Compound, Space group, System, Functional, Remark, Result, experimental value
tungsten molybdenum telluride WMoTe4, Cm, -, PET-OMat-S+D3(BJ) (machine-learned potential), -, VRH shear modulus G 33.83 GPa; aggregate Young's modulus Y (VRH) 82.82 GPa; polycrystalline Poisson's ratio ν (Hill average) 0.224, -
HfTi2N3, I4/mmm, -, PET-MAD-S 1.6 (machine-learned potential), without LO-TO splitting, ω_max(Γ) 576 1/cm, -
Mo2SeTe3, P21/m, "neutral missing Te atom (site 3 of 3), 24-atom supercell, referenced to the pure elements", rev-vdW-DF2, -, formation energy 2.11 eV, -
barium tin tetrafluoride, -, ultrathin sheet, GGA-PBEsol, -, ionization energy 5.60 eV, -
LaSi2TaO8, I-4m2, "neutral Si vacancy (site 2 of 2), 48-atom cell, from the pure elements", r²SCAN, -, formation energy 8.95 eV, -
(010)-oriented PbSi3CGe3 surface, Cm, 7.7 Å thick film, GGA-PBEsol, -, work function 3.89 eV, -
magnesium germanium nitride, P3m1, "neutral missing Mg atom, 36-atom supercell", HSE06@PBE, -, computed maximum bandgap in the neighbourhood of the Fermi energy 1.185 eV; computed HOMO-LUMO energy gap ΔEHL 1.185 eV; highest spin magnetic moment among all atomic sites 0.205 Bohr magnetons, "MgGeN2 (Pna21): band gap 4.28 eV (film, optical transmittance)"
Hg3Cd3S3TeSe2, P31m, -, PBE+D3(BJ), doubtful: it includes the strain energy of another functional's geometry, ΔH_mix relative to CdHgSTe (P3m1) and CdHgSSe (P3m1) -1.145 meV atom⁻¹, -
Re3MoS4Te4, R3m, "Al at the Mo position, 1 out of 4", r²SCAN, -, substitution energy 1.22 eV, -
cesium selenide Cs2Se3, Cmc21, "(100) surface, 12.2 Å thick film", GGA-PBE, -, surface energy per unit area 0.15 J m-2, -
SnHfSeSTe2, -, ultrathin sheet, GGA-PBE, -, E_f -0.61 eV per atom, -
Pt2SSe3, P3m1, "neutral missing S atom, 24-atom supercell", PBE+D3(BJ), -, average outward displacement of the defect's nearest neighbors 0.044 angstrom; largest displacement magnitude among host-lattice atoms 0.162 angstrom, -
(010)-oriented Ga5P2As3 surface, Cm, 3.9 Å thick film, GLLB-SC, -, computed energy gap 2.82 eV, "bulk GaAs0.6P0.4 (alloy, F-43m): band gap 1.91 eV (300 K)"
L10 FeNi, P4/mmm, -, MACE-MPA-0 (machine-learned potential), doubtful: the cell and its end members may not have kept one structure, enthalpy of mixing ΔH_mix with respect to pure Fm-3m iron and Fm-3m nickel -110.2 meV atom⁻¹, -
(11-20)-oriented SnGeSeTe surface, R3m, 6.3 Å thick film, HSE06@PBE, -, computed smallest direct gap 0.921 eV, -
scandium indium aluminum nitride Sc2InAlN4, P3m1, "(11-20) surface, 8.7 Å thick film", HSEsol, -, computed smallest direct gap 2.411 eV, -
RbAsF6, R-3, "(11-20) surface, 7.8 Å film", HSE03, -, conduction band minimum below the vacuum level 3.84 eV, -
potassium rubidium sodium telluride K3RbNa4Te4, P-43m, -, PBE+D3(BJ), -, electron band mass 0.26 m0, -
Pd5PtGeSi2, P1, "neutral Ge-on-Pd antisite defect (site 5 of 5), 27-atom supercell", r²SCAN, -, average outward displacement of the defect's nearest neighbors 0.040 angstrom; largest displacement magnitude among host-lattice atoms 0.234 angstrom, -
(11-20)-oriented γ-molybdenum monocarbide surface, -, 7.2 Å thick film, GGA-PBE, doubtful: it includes the strain energy of another functional's geometry, surface energy per unit area 3.35 J m-2, -
strontium calcium gold oxide SrCaAu4O8, I-4, "neutral missing O atom (site 2 of 2), 28-atom supercell", GGA-PBEsol, -, largest displacement magnitude among host-lattice atoms 0.378 angstrom, -
tin germanide SnGe, Pmna, "(100) surface, hydrogen-terminated film, 4.3 Å thick", GGA-PBEsol, -, conduction band minimum below the vacuum level 3.46 eV, -
Cs3P2Br4Cl5, P1, -, SevenNet-0 (machine-learned potential), -, bulk modulus K 5 GPa, -
(001)-oriented B20 manganese silicide surface, -, 4.5 Å thick film, RPBE, -, DOS within ~0.2 eV of EF 0.609 states/eV per atom; spin polarization P close to the Fermi level -19.79 %; highest spin magnetic moment among all atomic sites 2.994 Bohr magnetons, -